Calculations on CaPbO2S in P4mm with HSE06 (remark: doubtful) yield a theoretical Eg (direct) of 0.465 eV.

With HISS, we obtain for Mo3WO12 in No. 8 a theoretical Eg (direct) of 2.959 eV.

Calculations on Ca2MgN2 in No. 12 (+1% biaxial strain in the (001) plane) with r2SCANh yield a theoretical Eg (direct) of 1.235 eV.

Calculations on Mg2GaPN4 in No. 31 (+0.8% biaxial strain in the (001) plane) with HSE06 yield a theoretical Eg (direct) of 3.953 eV.

Calculations on ilmenite LN (-2% biaxial strain in the (11-20) plane) with PBEsol yield a theoretical Eg (direct) of 3.859 eV. When unstrained LiNbO3 (R3c) is measured, the smallest direct gap is 3.9 eV (single crystal, 298 K, direct transition).

With MS0, we obtain for α-germanium monotelluride in No. 160 a theoretical Eg (direct) of 0.424 eV.

Calculations on wurtzite BeTe in P63mc (+0.75% biaxial strain in the (11-20) plane) with evGW0@r2SCAN yield a theoretical Eg (direct) of 4.029 eV. When unstrained BeTe (F-43m) is measured, the smallest direct gap is 4.1 eV (298 K).

With SOGGA11-X, we obtain for Ge3Si11 in R3m (+2.4% uniaxial strain along [1-100]) a theoretical Eg (direct) of 3.348 eV.

Calculations on PbPO2Br in No. 107 with HSE12s yield a theoretical Eg (direct) of 1.932 eV.

With HSE06, we obtain for OsIn3 in No. 136 a theoretical Eg (direct) of 1.224 eV, a Hill-averaged shear modulus GH of 63.58 GPa, a Hill Young's modulus EH of 159.3 GPa, a c11 of 190.3 GPa, a c12 of 71.94 GPa and a c13 of 76.31 GPa.

With DD-RSH-CAM, we obtain for silver aluminum disulfide in No. 166 a theoretical Eg (direct) of 3.291 eV. Measurements on AgAlS2 (I-42d) find a band gap of 3.13 eV (single crystal, room-temperature gap).

Calculations on Cs3NaS in No. 221 (on the lattice of Cs3NaSe) with HSE06 yield a theoretical Eg (direct) of 0.914 eV.

With SCAN, we obtain for ZrSn3S7Se in P3m1 (+2.25% shear strain between [11-20] and [1-100]) a theoretical Eg (direct) of 1.373 eV.

With r²SCAN, we obtain for CaMg2Bi2 in No. 164 (+1.5% biaxial strain in the (0001) plane) a theoretical Eg (direct) of 0.918 eV.

Calculations on ScGaCO in No. 186 with DD-PBE0 yield a theoretical Eg (direct) of 3.120 eV.

With mBEEF, we obtain for Y2CSe in No. 194 a theoretical Eg (direct) of 0.822 eV.

With r²SCAN, we obtain for gold monosulfide in No. 12 (-2.25% biaxial strain in the (100) plane) (remark: doubtful) a theoretical Eg (direct) of 1.662 eV.

With HSE06, we obtain for Nb2S5 in No. 15 a theoretical Eg (direct) of 1.030 eV.

Calculations on AlBN2 in No. 8 (+1% biaxial strain in the (010) plane) with r2SCAN+rVV10 yield a theoretical Eg (direct) of 3.310 eV.

With HSE06, we obtain for Mg3HgTe4 in No. 215 a theoretical Eg (direct) of 1.960 eV.

With r²SCAN, we obtain for YScIn2N4 in P4mm (-2% biaxial strain in the (001) plane) a theoretical Eg (direct) of 1.009 eV.

Calculations on Ca2PF in Pmmn (+2% biaxial strain in the (001) plane) with r2SCANh yield a theoretical Eg (direct) of 2.130 eV, an energy difference ΔE with respect to the unstrained lattice of 5.745 meV per atom and a mean in-plane normal stress in the tension-positive convention of 2.101 GPa.

With HSE06, we obtain for Al3As2Sb in No. 156 (at 4 GPa) a theoretical Eg (direct) of 1.138 eV.

With PBEsol, we obtain for Sr2Ca2Bi2S in No. 139 (-3% uniaxial strain along [001]) a theoretical Eg (direct) of 0.587 eV.

Calculations on chalcopyrite AGS in No. 122 with BEEF-vdW yield a theoretical Eg (direct) of 1.081 eV. In the lab, it shows a band gap of 2.73 eV (chalcopyrite, 300 K).

With RS-DDH, we obtain for aluminum monoxycarbide in No. 115 (+2% biaxial strain in the (001) plane) a theoretical Eg (direct) of 2.805 eV.